Computed values

Compound, Space group, System, Method, Remark, Result, experiment
monoclinic BiAlS2, "C2/c, #15", -, optB88-vdW, doubtful: it includes the strain energy of another functional's geometry, formation energy per atom -0.96 eV/atom, -
monoclinic AlCdCuS3, "Cm, #8", biaxially strained by +2% in the (001) plane, MACE-MPA-0 (machine-learned potential), without LO-TO splitting, highest phonon wavenumber at q = 0 (without LO–TO splitting) 428 cm-1, -
rhombohedral SrAu4As2, "R-3m, #166", -, r²SCAN+SOC, -, DOS near EF (about ±0.2 eV) 0.195 states/eV per atom, -
β-GaN, -, -, hybrid DFT (HSE06), -, calculated E_gap 3.00 eV, "band gap = 3.3 eV (zincblende, 0 K, direct)"
tetragonal Au2MgSc, "P4/mmm, #123", -, PET-OMat-S (machine-learned potential), -, bulk modulus B0 85 GPa, -
Cd4SnSe5, I4/mmm, -, DFT (PBEsol), -, DOS near EF (about ±0.2 eV) 0.192 states/eV per atom, -
Bi7AsS12, Pm, -, DFT-LDA, -, hole effective mass mh* harmonically averaged over directions 1.802 m₀, -
monoclinic PbCaKRbO4, "P2/m, #10", -, DFT (PBEsol), -, formation energy per atom -1.70 eV/atom, -
rhombohedral ZnNiAuSr, "R3m, #160", -, DFT (PBEsol), without LO-TO splitting, highest phonon wavenumber at q = 0 (without LO–TO splitting) 210 cm-1, -
SrRuO4F, C2/m, -, DFT (PBEsol), -, magnetization M 0.14 Bohr magnetons per atom, -
InNiF6, R-3, +3% uniaxial strain along [0001], DFT (r2SCAN), -, mean lateral strain ε_lat -1.512 %, -
orthorhombic Pb5Se4Te, "Immm, #71", -, DFT (r2SCAN), -, formation energy per atom -0.64 eV/atom, -
orthorhombic Pt2SrBaO6, "Amm2, #38", -, DFT (PBEsol), -, transverse sound velocity vt of the polycrystalline aggregate 2.693 km s⁻¹; θD from elastic constants 382.9 K, -
MgHgS2, Cm, -, DFT (r2SCAN), -, bulk modulus B0 53 GPa, -
WRu3N4, Cmm2, -, DFT (r2SCAN), -, cell volume per atom 11.5 A^3/atom, -
Zr5TaC2N4, P-6m2, -, OFR2, -, formation energy per atom -1.47 eV/atom, -
Ca2Sb2O7, C2/m, -, mBEEF, doubtful: the cell isn't fully relaxed, cell volume per atom 16.5 A^3/atom, Ca2Sb2O7 (Fd-3m): volume = 12.27 Å³/atom (diffraction)
cubic AuCa3N, "Pm-3m, #221", [001] axis strained uniaxially by +2.4%, HSE12s, -, DOS near EF (about ±0.2 eV) 0.466 states/eV per atom; total energy per atom referenced to zero strain 3.480 meV/atom; uniaxial normal stress (compression negative) 2.033 GPa, -
orthorhombic GaYMgO4, "Imma, #74", -, DFT (PBEsol), -, static dielectric constant κ 12.9, -
orthorhombic Al2AsSb, "Pmm2, #25", -, DFT (PBEsol), -, formation energy per atom -0.25 eV/atom, -
tetragonal InAgSe2, -, -4.5% axial strain along [110] at fixed cross-section, PET-OMAD-S (machine-learned potential), without LO-TO splitting, highest phonon wavenumber at q = 0 (without LO–TO splitting) 217 cm-1, "unstrained InAgSe2 (I-42d): highest zone-centre phonon = 219 cm⁻¹ (single crystal, polarised far-infrared reflectivity at room temperature)"
hexagonal CaBaOS, "P63mc, #186", -, hybrid DFT (HSE06), without LO-TO splitting, highest phonon wavenumber at q = 0 (without LO–TO splitting) 550 cm-1, -
tetragonal SnCdAu2S4, "I-42m, #121", -, PET-OMAD-S (machine-learned potential), -, cell volume per atom 23.6 A^3/atom, -
monoclinic InIBr2, "Cm, #8", -, r²SCAN+D3(BJ), doubtful, hole effective mass mh* harmonically averaged over directions 1.282 m₀, -
tetragonal Mo3Nb5, "P4/mmm, #123", biaxially strained by +1% in the (100) plane, WC, -, DOS near EF (about ±0.2 eV) 0.799 states/eV per atom, -
cubic Mg2Si, "Fm-3m, #225", biaxially strained by -2% in the (111) plane, DFT (r2SCAN), -, lowest ω_opt(Γ) (< 0 if imaginary) 273.0 cm-1, -
LiZnAs, P63/mmc, -, DFT (PBEsol), -, lowest ω_opt(Γ) (< 0 if imaginary) -103.3 cm-1, -
hexagonal TaYN2, "P63/mmc, #194", -, DFT (PBEsol), without LO-TO splitting, highest phonon wavenumber at q = 0 (without LO–TO splitting) 659 cm-1, -
ZrFe4Au, F-43m, -, EAM (force field), -, Voigt–Reuss–Hill shear modulus 83.93 GPa; aggregate Young's modulus Y (VRH) 222.0 GPa; elastic tensor component C11 305.2 GPa; elastic tensor component C12 160.0 GPa; elastic tensor component C44 92.47 GPa; Poisson's ratio (Voigt–Reuss–Hill average) 0.323, -
cubic GaAl3Pd4, "Im-3m, #229", -, DFT (PBEsol), -, DOS near EF (about ±0.4 eV) 0.314 states/eV per atom; highest zone-center phonon frequency of the computed cell 282.7 cm-1; mixing energy relative to PdAl and PdGa in the Pm-3m structure 2.921 meV/atom, -
Rb2SnH6, P-3m1, -, DFT (r2SCAN), -, formation energy per atom -0.07 eV/atom, -
CsNa2SbSeS3, Cm, -, DFT (PBEsol), -, cell volume per atom 30.0 A^3/atom, -